Calculated properties

sodium chromite [C2/m], biaxially strained by +1.5% in the (001) plane
functional: mBJ
mh* (harmonic average over directions): 2.901 mₑ
maximum site-projected spin moment: 2.726 μ_B

PbSnF2Br2 [P4mm]
functional: DFT-PBEsol
mh* (harmonic average over directions): 1.379 mₑ

Zr3HfO8 [P4/mmm]
functional: DFT-PBE
remark: doubtful
mh* (harmonic average over directions): 0.715 mₑ

delta-GaSe [P63mc]
functional: rev-vdW-DF2
mh* (harmonic average over directions): 0.191 mₑ
lab value: GaSe (P63mc): hole mass = 1.17 m_e (film, 3 layers, in the basal plane, room-temperature ARPES)

Hg2ClI [I4mm]
functional: DFT (LDA)
mh* (harmonic average over directions): 0.529 mₑ
modulus of rigidity (Hill average): 8.48 GPa
polycrystalline Young's modulus (Hill): 23.12 GPa
elastic modulus C11: 26.41 GPa
elastic modulus C12: 23.02 GPa

ordered LiTa0.5Nb0.5O3 [C2/c]
functional: r2SCAN+rVV10
remark: doubtful
mh* (harmonic average over directions): 1.514 mₑ

ordered Ge1.5Sn1.5N4 [Pm]
functional: DFT-r2SCAN
remark: doubtful
mh* (harmonic average over directions): 2.431 mₑ

ZnAl2P2I2 [P1]
functional: DFT-PBE
mh* (harmonic average over directions): 0.711 mₑ
E_rel (reference: C2 ordering, 50% unlike pairs): 7.728 meV atom⁻¹

ordered Hf0.5Zr0.5GeO4 [Cmm2]
functional: DFT (LDA)
mh* (harmonic average over directions): 1.932 mₑ

ordered Mg0.5Zn0.5Al2O4 [F-43m]
functional: DFT-PBEsol
remark: doubtful
mh* (harmonic average over directions): 1.055 mₑ

Pb2ZrTiO6 [Amm2]
functional: mBJ
mh* (harmonic average over directions): 0.669 mₑ

ordered K0.5Li0.5HS [P-4m2], under 12 GPa pressure
functional: DFT-PBEsol
mh* (harmonic average over directions): 1.148 mₑ

alpha-silicon nitride, applied [0001]–[1-100] shear of +5.4%
functional: GFN1-xTB (tight binding)
remark: doubtful
mh* (harmonic average over directions): 2.538 mₑ

MoSeTe [P-6m2]
functional: DFT-PBEsol
remark: doubtful: the gap is so narrow that the bands may be inverted
mh* (harmonic average over directions): 0.984 mₑ

barium zirconate [I4/m]
functional: DFT-PBE
mh* (harmonic average over directions): 2.385 mₑ

ordered Mg0.5Cd0.5SnO3 [R3], (0001)-plane biaxial strain: +1%, cell clamped out of plane
functional: PBEsol+D3
mh* (harmonic average over directions): 2.209 mₑ

Hf2TiVO8 [Cm], [001] axis strained uniaxially by -0.75%
functional: DFT-r2SCAN
remark: doubtful
mh* (harmonic average over directions): 6.644 mₑ

gamma-tin nitride
functional: PBEsol+D3
remark: doubtful
mh* (harmonic average over directions): 0.788 mₑ

InAl2N3 [Cc]
functional: DFT-PBEsol
mh* (harmonic average over directions): 0.708 mₑ

YSc2InN4 [R3m], biaxially strained by -3.6% in the (0001) plane
functional: DFT (LDA)
mh* (harmonic average over directions): 0.401 mₑ

K2SbNbO6 [Pm], applied [100]–[010] shear of +4.5%
functional: r2SCAN+rVV10
remark: doubtful
mh* (harmonic average over directions): 1.266 mₑ

SnGe2Si3N8 [Pm]
functional: DFT-PBEsol
remark: doubtful
mh* (harmonic average over directions): 1.954 mₑ

ordered Si0.25Ge0.75O2 [C2], [010] axis strained uniaxially by -1%
functional: GLLB-SC
mh* (harmonic average over directions): 3.567 mₑ

Ba2SrZr2SnO9 [P3m1], (0001)-plane biaxial strain: +2%, cell clamped out of plane
functional: DFT-PBE
mh* (harmonic average over directions): 1.270 mₑ
⟨σ∥⟩ (tension positive): 6.352 GPa